DFT results

crystal; space group; system; measured; method; remark; result
rhombohedral ordered CuCl0.5I0.5; R-3m; -; -; RPBE; -; volume per atom 21.9 Å³/atom
yavapaiite-type BaGeP2O8; C2/m; -; -; DFT (PBEsol); -; electron effective mass 0.64 mₑ
tetragonal LiBr2F; P4/mmm; -; -; DFT (PBEsol); without LO-TO splitting; ω_max(Γ) 289 cm^-1
H2CdO2; P-3m1; -1.6% biaxial strain in the (0001) plane; unstrained H2CdO2 (P-3m1): highest zone-centre phonon 3607 cm⁻¹ (powder, infrared absorption); PBE+D3(BJ); without LO-TO splitting; ω_max(Γ) 3685 cm^-1
W2AlN3; Immm; at 12 GPa; -; DFT (PBEsol); -; volume per atom 9.1 Å³/atom
tetragonal Pb4SnS3Se2; I4mm; -; -; LAK; doubtful: it includes the strain energy of another functional's geometry; formation enthalpy -0.64 eV/atom
monoclinic ScGa2AlN4; Pm; -; -; DFT (PBE); -; mean distance between the scandium site and the 4 closest atoms 2.084 Å
orthorhombic AuAg3; Cmmm; applied [010]–[100] shear of +1.2%; -; DFT (LDA); -; "density of states within about 0.2 eV of the Fermi energy 0.276 states/eV per atom; strain-induced change in total energy 0.363 meV/atom; shear stress component 0.569 GPa"